Crystal; Space group; System; Functional; Remark; Result; expt.
lanthanum chromium germanide LaCrGe2; Cmcm; under +3.38% shear between [100] and [001]; DFT-PBEsol; -; magnetic moment 0.83 μ_B/atom; -
tantalum carbide TaC; P3m1; at 2 GPa; DFT-PBEsol; -; ΔV/V -0.837 %; -
ordered Hf0.5Zr0.5O2; Pc; uniaxial [010] strain of +1%; DFT-PBE; -; "a-axis lattice constant 5.096 Å; length of lattice vector b 5.127 Å; lattice constant c 5.283 Å; crystal density 8.029 g cm⁻³; nearest-neighbor distance averaged over all atoms 2.082 Å; d_min(Zr–first shell) 2.043 Å"; -
lanthanum iron aluminum oxide La3Fe2AlO9; Cmmm; -; LAK; -; "average DOS within approximately ±0.4 eV of the Fermi level 0.132 states/eV per atom; spin polarization near the Fermi level -16.65 %; maximum local spin moment 4.115 μB"; -
tungsten rhenium oxide WReO6; P4/mmm; -; PET-OMat-S (machine-learned potential); without LO-TO splitting; ω_max(Γ) 886 cm⁻¹; -
Ta2VCN2; Pm; -; DFT-PBEsol; -; average DOS within approximately ±0.2 eV of the Fermi level 0.284 states/eV per atom; -
KH2PO3Te; Cm; -; DFT-PBEsol; -; electron effective mass m* 0.60 m_e; -
GaPSe4; I-4; (001)-plane biaxial strain: -2.4%; DFT-PBE; -; calculated VBM–CBM gap 1.41 eV; -
face-centered cubic La; -; -; r2SCAN+rVV10; -; "aggregate shear-wave velocity VS 1.344 km s⁻¹; ΘD (elastic) 135.8 K"; "Debye temperature 142 K (β, fcc); La (P63/mmc): transverse speed of sound 1.486 km/s (293 K)"
hafnium platinum sulfide HfPtS4; P2/m; -; DFT (r2SCAN); -; electron effective mass m* 0.45 m_e; -
silver indium sulfide AgInS2; Pmn21; -; DFT (r2SCAN); -; "crystal density 4.775 g cm⁻³; nearest-neighbor distance averaged over all atoms 2.448 Å"; AgInS2 (chalcopyrite, I-42d): density 5 g/cm³ (low-temperature form)
ThCr2Si2-type BaCo2As2; -; AFM, alternating (110) planes; DFT-PBE; -; "crystal density 6.810 g cm⁻³; nearest-neighbor distance averaged over all atoms 2.539 Å"; -
W2Mo2S7Se; Pm; under biaxial strain of -1.5% in the (001) plane, other dimensions fixed; MACE-MPA-0+D3(BJ) (machine-learned potential); -; "E_strain 8.937 meV atom⁻¹; mean in-plane normal stress in the tension-positive convention -5.528 GPa"; -
wurtzite InN; P63mc; -; MACE-MPA-0 (machine-learned potential); -; volume per atom 16.2 A^3/atom; volume 15.39 Å³/atom (diffraction)
Ge3Si3N8; R3; +4.5% shear strain between [0001] and [11-20]; DFT-PBEsol; doubtful; mh* (harmonic average over directions) 1.226 m_e; -
magnesium cadmium zinc oxide Mg2CdZn5O8; R3m; -; SevenNet-0 (machine-learned potential); -; "VRH shear modulus G 34.64 GPa; VRH-averaged elastic modulus E 94.69 GPa; stiffness matrix element C11 177.8 GPa; stiffness matrix element C12 89.46 GPa; stiffness matrix element C13 80.55 GPa; stiffness matrix element C33 210.3 GPa"; -
1T-HfS2; P-3m1; -; GW (G0W0@PBE); -; calculated minimum direct energy gap 2.801 eV; -
ordered W0.5Mo0.5S2; Pm; (001)-plane biaxial strain: +0.5%; HSE06@PBE; -; calculated minimum direct energy gap 2.114 eV; unstrained W0.5Mo0.5S2 (alloy, P63/mmc): smallest direct gap 1.86 eV (300 K, A exciton transition energy, exciton binding not added)
ScInAl4N6; Cm; -1.5% biaxial strain in the (001) plane; DFT-PBE; -; "longest N–X distance (X = first-shell neighbor) 2.205 Å; out-of-plane strain normal to (001) 1.133 %"; -
HgSnSeTe; P-6m2; -; rev-vdW-DF2; -; ΔHf -0.01 eV per atom; -
silver palladium bromide Ag2PdBr4; P4/mmm; at the lattice parameters of K2PdBr4; DFT-PBEsol; doubtful; mh* (harmonic average over directions) 1.753 m_e; -
CdI2-type SnSe2; -; uniaxial [1-100] strain of -1.5%; GW (G0W0@PBEsol); -; calculated VBM–CBM gap 0.66 eV; unstrained SnSe2 (CdI2 type, P-3m1): band gap 1.03 eV (single crystal, 77 K, indirect, forbidden transitions, phonon energy ignored, optical absorption edge)
SnGe2SiO8; C2/m; (001)-plane biaxial strain: +3%; DFT (LDA); -; "longest Sn–X distance (X = first-shell neighbor) 2.051 Å; out-of-plane strain normal to (001) -3.147 %"; -
ordered Mg0.6Cd0.4O; Immm; under biaxial strain of +3% in the (001) plane, other dimensions fixed; MACE-MPA-0+D3(BJ) (machine-learned potential); -; "E_strain 19.20 meV atom⁻¹; mean in-plane normal stress in the tension-positive convention 8.729 GPa"; -